Simulation summary

Within WC, tetragonal cadmium titanate (CdTiO<sub>3</sub>) (I4/mcm, #140) is found to have a theoretical min. direct gap of 1.767 eV. Experimentally, CdTiO3 (Pnma) has a band gap of 2.8 eV (powder, diffuse reflectance).

Within LAK, rhombohedral magnesium aluminate (MgAl<sub>2</sub>O<sub>4</sub>) (R3m, #160) (-2.4% uniaxial deformation along [11-20]) is found to have a theoretical min. direct gap of 5.904 eV.

Within M08-SO, orthorhombic Rb<sub>2</sub>PdBrCl<sub>2</sub>I (Amm2, #38) is found to have a theoretical min. direct gap of 4.787 eV.

Within GAM, monoclinic MgBi<sub>2</sub>O<sub>4</sub> (C2/m, #12) (at p = 6 GPa) is found to have a theoretical min. direct gap of 2.389 eV.

Within HSE06+D3, monoclinic C<sub>16</sub>H<sub>11</sub>BrO (P2<sub>1</sub>/c, #14) is found to have a theoretical min. direct gap of 2.760 eV and a hole conductivity effective mass (directional harmonic mean) of 4.395 m_0.

Rb5CuO2Te (P4/mmm) (on the lattice of Cs5CuO2Te) was studied in HSE, where its theoretical min. direct gap equals 1.894 eV.

Within r2SCAN0, C11H24Cl6Ga2Te2 (P-1) (at 1 GPa) is found to have a theoretical min. direct gap of 6.010 eV.

Within HSE, trigonal Zr<sub>2</sub>Hf<sub>2</sub>PtSe<sub>10</sub> (P3m1, #156) (-1.5% uniaxial deformation along [11-20]) is found to have a theoretical min. direct gap of 1.490 eV.

rocksalt strontium oxide was studied in rMGGAC, where its theoretical min. direct gap equals 4.008 eV. Measurements on it find a smallest direct gap of 5.79 eV (NaCl type, single crystal, 2 K, direct gap at X point).

trigonal Y<sub>2</sub>CN<sub>2</sub>O<sub>2</sub> (P-3m1, #164) was studied in r2SCAN0, where its theoretical min. direct gap equals 6.166 eV.

ZrSiS4 (I41/amd) (at 1 GPa) was studied in HSE, where its theoretical min. direct gap equals 2.739 eV.

Within HSE, cubic cesium fluoride (CsF) (Fm-3m, #225) (keeping the TlF lattice) is found to have a theoretical min. direct gap of 6.981 eV.

Ga2CS (I-42d) (on the lattice of Al2CS) was studied in HSEsol, where its theoretical min. direct gap equals 2.338 eV and its hole conductivity effective mass (directional harmonic mean) equals 0.352 m_0.

monoclinic C<sub>2</sub>H<sub>5</sub>N<sub>3</sub>O<sub>3</sub> (Cc, #9) (at p = 4 GPa) was studied in rVV10, where its theoretical min. direct gap equals 2.998 eV.

Rb4TeSSe4 (Cm) ((100) biaxial strain, ε = +0.8%) was studied in GGA-PBEsol, where its theoretical min. direct gap equals 0.854 eV.

trigonal SrGaSiH (P3m1, #156) ((10-10) in-plane biaxial strain of -2.4%) was studied in SOGGA (remark: doubtful: the gap is so narrow that the bands may be crossed or inverted), where its theoretical min. direct gap equals 0.918 eV.

tetragonal MgIn<sub>2</sub>SiN<sub>4</sub> (I-42m, #121) was studied in HSE, where its theoretical min. direct gap equals 2.676 eV and its hole conductivity effective mass (directional harmonic mean) equals 1.044 m_0.

Within r²SCAN, orthorhombic ordered MgS<sub>0.5</sub>Se<sub>0.5</sub> (Pmmn, #59) is found to have a theoretical min. direct gap of 2.664 eV.

Within HSE12s, RbNa2Bi (Pmmn) is found to have a theoretical min. direct gap of 0.320 eV.

Within HSE, orthorhombic Ga<sub>3</sub>Al<sub>2</sub>P<sub>4</sub>Sb (Imm2, #44) ((001) in-plane biaxial strain of +4.5%) is found to have a theoretical min. direct gap of 1.326 eV, a strain energy of 34.18 meV/atom and an average in-plane stress (σ<sub>xx</sub> + σ<sub>yy</sub>)/2 (tensile > 0) of 5.217 GPa.

monoclinic CsAlTe<sub>2</sub> (C2/c, #15) was studied in HSE, where its theoretical min. direct gap equals 3.162 eV, its isotropic shear modulus μ (Hill approximation) equals 5.10 GPa, its modulus of elasticity (Hill average) equals 13.08 GPa, its Voigt-Reuss-Hill Poisson ratio ν<sub>VRH</sub> equals 0.281, its isotropic aggregate V<sub>P</sub> equals 2.044 km/s and its transverse elastic wave velocity in the polycrystal equals 1.127 km/s.

monoclinic Nb<sub>3</sub>VSe<sub>10</sub> (Pm, #6) was studied in HSE03, where its theoretical min. direct gap equals 0.232 eV.

orthorhombic Sr<sub>2</sub>In<sub>2</sub>Se<sub>5</sub> (Ima2, #46) was studied in HSE, where its theoretical min. direct gap equals 0.829 eV.

Within HSEsol, tetragonal NaAgTlAlS<sub>4</sub> (I-4, #82) (keeping the CuAgTlAlS<sub>4</sub> lattice) is found to have a theoretical min. direct gap of 2.533 eV.